DFT results

formula, symmetry, case, functional, result, measured
D0c Pt3Al, -, -, DFT (r2SCAN), unit cell dimension a 5.471 Å; lattice parameter c 7.884 Å, -
CdZn3STe3, Pm, -, DFT (r2SCAN), unit cell dimension a 10.18 Å; b-axis lattice constant 4.269 Å; lattice parameter c 10.20 Å, -
RhCu3, "I4/mmm, no. 139", "substitutional Fe impurity at the Cu site (site 1 of 2), sublattice concentration 1/24", DFT (r2SCAN), unit cell dimension a 3.675 Å; lattice parameter c 7.223 Å; average nearest-neighbor distance at the 12-coordinate dopant site 2.583 Å; volume change per atom 0.343 %, -
Ba2Sr3InGa5, "P-6m2, no. 187", "substitutional Pb impurity at the Ga site (3-fold site), sublattice concentration 1/20", DFT (r2SCAN), unit cell dimension a 5.919 Å; lattice parameter c 10.79 Å; average nearest-neighbor distance at the 3-coordinate dopant site 2.896 Å; volume change per atom 0.901 %, -
In3GaSe4, "Cm, no. 8", "substitutional Ge impurity at the In site (site 3 of 3), sublattice concentration 1/12", r2SCAN+D3(BJ), unit cell dimension a 7.934 Å; b-axis lattice constant 33.28 Å; lattice parameter c 3.935 Å; average nearest-neighbor distance at the 4-coordinate dopant site 2.594 Å; volume change per atom -0.574 %, -
In3Se4, "R-3m, no. 166", "substitutional Mg impurity at the In site (3-fold site), sublattice concentration 1/12", r2SCAN+rVV10, unit cell dimension a 3.993 Å; lattice parameter c 38.15 Å; average nearest-neighbor distance at the 3-coordinate dopant site 2.597 Å; volume change per atom -0.461 %, -
LaN2, I4/mmm, "C substituting for N, 2.5% C", DFT (r2SCAN), unit cell dimension a 3.743 Å; lattice parameter c 6.253 Å; mean separation between the doped site and its nearest neighbour (NN) 1.210 Å; volume change per atom 0.941 %, -
SnSi5C3Ge3, Pmm2, "As substituting for C (site 1 of 3), 1 in 12", DFT (r2SCAN), unit cell dimension a 3.591 Å; b-axis lattice constant 3.611 Å; lattice parameter c 15.44 Å; average nearest-neighbor distance at the 4-coordinate dopant site 2.477 Å; volume change per atom 2.791 %, -
Hf6Al2N, Fm-3m, -, DFT (r2SCAN), unit cell dimension a 8.740 Å, -
Ga5Al3N6P2, "Cm, no. 8", "substitutional Sn impurity at the P site (next to 3 Al and 1 Ga), sublattice concentration 1/4", DFT (r2SCAN), unit cell dimension a 12.78 Å; b-axis lattice constant 3.284 Å; lattice parameter c 11.75 Å; average nearest-neighbor distance at the 4-coordinate dopant site 2.424 Å; volume change per atom 2.902 %, -
Hf2NbMo3, "R-3m, no. 166", -, DFT (r2SCAN), unit cell dimension a 5.350 Å; lattice parameter c 13.33 Å, -
Ba2CaBiO6, "R-3, no. 148", "substitutional Na impurity at the Ca site, sublattice concentration 1/4", DFT (r2SCAN), unit cell dimension a 6.155 Å; lattice parameter c 14.74 Å; average nearest-neighbor distance at the 6-coordinate dopant site 2.291 Å; volume change per atom -0.244 %, -
CsRbZn2P2, "P-3m1, no. 164", "substitutional Ba impurity at the Cs site, sublattice concentration 1/4", DFT (r2SCAN), unit cell dimension a 4.091 Å; lattice parameter c 11.04 Å; average nearest-neighbor distance at the 18-coordinate dopant site 3.790 Å; volume change per atom -2.035 %, -
GaSn7Si6Ge10, P1, close pair, DFT (r2SCAN), unit cell dimension a 10.71 Å; b-axis lattice constant 10.71 Å; lattice parameter c 10.97 Å; closest separation of the Ga atom pair 2.441 Å, -
tetragonal silver indium diselenide, -, -, DFT (r2SCAN), unit cell dimension a 6.151 Å; lattice parameter c 11.87 Å, "a = 6.09, c = 11.69 Å (experiment)"
Si6C5Ge, Pm, "P substituting for C (site 5 of 5), 10% P", DFT (r2SCAN), unit cell dimension a 5.733 Å; b-axis lattice constant 3.228 Å; lattice parameter c 8.000 Å; average nearest-neighbor distance at the 4-coordinate dopant site 2.218 Å; volume change per atom 5.107 %, -
Al7P2AsSb4, R3m, "Pb substituting for Al (site 3 of 7), 1 in 28", DFT (r2SCAN), unit cell dimension a 4.183 Å; lattice parameter c 72.34 Å; average nearest-neighbor distance at the 4-coordinate dopant site 2.887 Å; volume change per atom 1.123 %, -
LiCdInSe3, Cm, "Cl substituting for Se (next to 1 Cd, 2 In and 1 Li), 1 in 18", DFT (r2SCAN), unit cell dimension a 14.05 Å; b-axis lattice constant 4.311 Å; lattice parameter c 5.975 Å; average nearest-neighbor distance at the 4-coordinate dopant site 2.739 Å; volume change per atom 0.889 %, -
Ge4SiC, "I-4m2, no. 119", "substitutional Al impurity at the Ge site (next to 2 C and 2 Ge), sublattice concentration 1/20", DFT (r2SCAN), unit cell dimension a 3.691 Å; lattice parameter c 16.13 Å; average nearest-neighbor distance at the 4-coordinate dopant site 2.278 Å; volume change per atom -0.344 %, -
Sc4PdNi3, "R-3m, no. 166", "substitutional Au impurity at the Pd site, sublattice concentration 1/4", DFT (r2SCAN), unit cell dimension a 4.516 Å; lattice parameter c 22.15 Å; average nearest-neighbor distance at the 14-coordinate dopant site 2.992 Å; volume change per atom 0.638 %, -
Ga2B3N5, Cm, -, DFT (r2SCAN), unit cell dimension a 9.196 Å; b-axis lattice constant 2.780 Å; lattice parameter c 6.955 Å, -
HfTiInN, "P-3m1, no. 164", "substitutional Zr impurity at the Ti site, sublattice concentration 1/8", DFT (r2SCAN), unit cell dimension a 3.176 Å; lattice parameter c 14.45 Å; average nearest-neighbor distance at the 3-coordinate dopant site 2.231 Å; volume change per atom 1.284 %, -
tantalum(IV) sulfide, "R-3m, no. 166", -, r2SCAN+rVV10, unit cell dimension a 3.364 Å; lattice parameter c 36.24 Å, "a = 3.335, c = 35.85 Å (6R)"
CaPd2SiP, "I4mm, no. 107", -, DFT (r2SCAN), unit cell dimension a 4.136 Å; lattice parameter c 9.893 Å, -
Y2ZnAl, "Amm2, no. 38", "substitutional Sn impurity at the Zn site, sublattice concentration 1/6", DFT (r2SCAN), unit cell dimension a 4.368 Å; b-axis lattice constant 3.934 Å; lattice parameter c 11.43 Å; average nearest-neighbor distance at the 2-coordinate dopant site 2.797 Å; volume change per atom 1.739 %, -
C, P6/mmm, "N substituting for C, 1 in 36", r2SCAN+rVV10, unit cell dimension a 2.453 Å; lattice parameter c 3.461 Å; average nearest-neighbor distance at the 3-coordinate dopant site 1.409 Å; volume change per atom -1.371 %, -
Ca2MgO3, "P-3m1, no. 164", "substitutional As impurity at the O site (next to 3 Ca and 3 Mg), sublattice concentration 1/12", hybrid DFT (HSE06), unit cell dimension a 3.403 Å; lattice parameter c 8.074 Å; average nearest-neighbor distance at the 6-coordinate dopant site 2.579 Å; volume change per atom 10.18 %, -
VS2N3Br2, "P-1, no. 2", -, r2SCAN+D3(BJ), unit cell dimension a 5.928 Å; b-axis lattice constant 7.419 Å; lattice parameter c 7.989 Å, -
Y2RuNi3Ga4, "P-4m2, no. 115", "substitutional Zn impurity at the Ga site (site 2 of 3), sublattice concentration 1/16", DFT (r2SCAN), unit cell dimension a 4.132 Å; lattice parameter c 9.599 Å; average nearest-neighbor distance at the 4-coordinate dopant site 2.406 Å; volume change per atom -0.024 %, -
K3NaAg2As2, "Pm, no. 6", "substitutional Sr impurity at the K site (next to 4 Ag, 4 As, 4 K and 3 Na), sublattice concentration 1/12", DFT (r2SCAN), unit cell dimension a 6.215 Å; b-axis lattice constant 5.895 Å; lattice parameter c 6.270 Å; average nearest-neighbor distance at the 15-coordinate dopant site 3.653 Å; volume change per atom -0.675 %, -
ScRh2Ni, P4/mmm, "Ir substituting for Rh, 1 in 16", DFT (r2SCAN), unit cell dimension a 3.908 Å; lattice parameter c 3.675 Å; average nearest-neighbor distance at the 12-coordinate dopant site 2.707 Å; volume change per atom 0.073 %, -
MgCo2B2, "I4/mmm, no. 139", -, DFT (r2SCAN), unit cell dimension a 3.435 Å; lattice parameter c 8.143 Å; density ρ 5.660 g/cc; mean distance to the closest neighbouring atom 2.104 Å; shortest nearest-neighbor distance 1.928 Å, -